Calculated properties

According to vdW-DF-cx, periclase (MgO) (biaxially strained by -1.5% in the (001) plane) has a volume per atom of 9 A^3/atom. Experimentally, unstrained MgO (Fm-3m) has a volume of 9.34 Å³/atom (300 K, diffraction).